Computed values

Compound; Symmetry; Case; Functional; Result; experiment
NiCoPt2Sc4; R-3m; at a pressure of 8 GPa; DFT (r2SCAN); "lattice constant a 4.469 Å; lattice constant c 21.90 Å; density 9.043 g/cm³; mean distance to the nearest neighbour 2.725 Å; mean distance from the Co site to its 8 nearest neighbours 2.731 Å"; -
H4PdO2I2; Pmna; at 2.5 GPa; r2SCAN+rVV10; "lattice constant a 8.500 Å; lattice constant b 4.219 Å; lattice constant c 7.698 Å; density 4.767 g/cm³; mean distance to the nearest neighbour 1.406 Å"; -
TaSrH7; P2_1/m; at a pressure of 6 GPa; hybrid DFT (HSE06); "lattice constant a 3.656 Å; lattice constant b 6.616 Å; lattice constant c 6.674 Å; density 5.693 g/cm³; mean distance to the nearest neighbour 1.851 Å; shortest distance from Ta to its first shell of neighbours 1.747 Å"; -
Sn3Ge2Si3; P3m1; at a pressure of 2 GPa; DFT (r2SCAN); "lattice constant a 4.100 Å; lattice constant c 13.82 Å; density 4.832 g/cm³; mean distance to the nearest neighbour 2.486 Å; shortest distance from Sn to its first shell of neighbours 2.540 Å; longest distance from Sn to its first shell of neighbours 2.705 Å"; -
Ruddlesden-Popper strontium orthotitanate; I4/mmm; +1.5% uniaxial deformation along [110]; DFT (PBEsol); "lattice constant a 3.898 Å; lattice constant c 12.47 Å; density 5.030 g/cm³; mean distance to the nearest neighbour 2.101 Å; shortest distance from Sr to its first shell of neighbours 2.454 Å; longest distance from Sr to its first shell of neighbours 2.787 Å"; "unstrained Sr2TiO4 (I4/mmm): density 4.7 g/cm³; unstrained Sr2TiO4 (K2NiF4 type, I4/mmm): a = 3.88, c = 12.6 Å (X-ray diffraction)"
Sn6TeSe; Pmm2; -1.6% biaxial strain parallel to (010); DFT (PBEsol); "lattice constant a 4.254 Å; lattice constant b 6.055 Å; lattice constant c 16.73 Å; density 7.079 g/cm³; mean distance to the nearest neighbour 2.960 Å; shortest distance from Sn to its first shell of neighbours 2.891 Å"; -
ZnPd6Ta; P4/mmm; at a pressure of 6 GPa; DFT (r2SCAN); "lattice constant a 3.885 Å; lattice constant c 7.662 Å; density 12.71 g/cm³; mean distance to the nearest neighbour 2.723 Å; shortest distance from Zn to its first shell of neighbours 2.737 Å; longest distance from Zn to its first shell of neighbours 2.747 Å"; -
CuTa; Pm-3m; -; DFT (r2SCAN); "lattice constant a 3.097 Å; density 13.67 g/cm³; mean distance to the nearest neighbour 2.682 Å"; -
1T-PtS2; P-3m1; -; HSE06+D3; "lattice constant a 3.534 Å; lattice constant c 5.120 Å; density 7.770 g/cm³; mean distance to the nearest neighbour 2.371 Å; shortest distance from S to its first shell of neighbours 2.371 Å; longest distance from S to its first shell of neighbours 2.371 Å"; a = 3.543, c = 5.039 Å (Cd(OH)2 type, 293 K, X-ray powder diffraction), density 7.66 g/cm³ (hexagonal, powder)
PbSn3Rh2; Fmm2; -; DFT (r2SCAN); "lattice constant a 5.779 Å; lattice constant b 9.279 Å; lattice constant c 9.100 Å; density 10.47 g/cm³; mean distance to the nearest neighbour 2.806 Å"; -
C5H4N2O2; P2_1/m; at a pressure of 1 GPa; r2SCAN+D3(BJ); "lattice constant a 5.818 Å; lattice constant b 5.832 Å; lattice constant c 7.390 Å; density 1.762 g/cm³; mean distance to the nearest neighbour 1.155 Å; shortest distance from O to its first shell of neighbours 1.049 Å"; C5H4N2O2 (P21/m): a = 6.008, b = 6.352, c = 7.483 Å (single crystal, 293 K, single-crystal X-ray diffraction, on the paper's own axes)
Ag5Pt; P-62m; -; DFT (PBEsol); "lattice constant a 4.920 Å; lattice constant c 4.670 Å; density 12.46 g/cm³; mean distance to the nearest neighbour 2.818 Å"; -
In2Cu2Au7; Immm; +3% biaxial strain parallel to (001); DFT (r2SCAN); "lattice constant a 3.873 Å; lattice constant b 8.365 Å; lattice constant c 12.38 Å; density 14.37 g/cm³; mean distance to the nearest neighbour 2.790 Å; shortest distance from In to its first shell of neighbours 2.815 Å"; -
AlIn4P4Sb; Imm2; at a pressure of 4 GPa; DFT (r2SCAN); "lattice constant a 4.131 Å; lattice constant b 4.131 Å; lattice constant c 29.11 Å; density 4.893 g/cm³; mean distance to the nearest neighbour 2.497 Å; shortest distance from Sb to its first shell of neighbours 2.713 Å"; -
Cu2Rh7Sr3; R-3m; at a pressure of 5 GPa; DFT (r2SCAN); "lattice constant a 5.312 Å; lattice constant c 25.23 Å; density 8.968 g/cm³; mean distance to the nearest neighbour 2.679 Å; shortest distance from Rh to its first shell of neighbours 2.535 Å; longest distance from Rh to its first shell of neighbours 2.677 Å"; -
Hf5Se9Te; P3m1; +1% biaxial strain parallel to (0001); r2SCAN+D3(BJ); "lattice constant a 3.800 Å; lattice constant c 31.19 Å; density 7.368 g/cm³; mean distance to the nearest neighbour 2.684 Å; shortest distance from Hf to its first shell of neighbours 2.648 Å; longest distance from Hf to its first shell of neighbours 2.872 Å"; -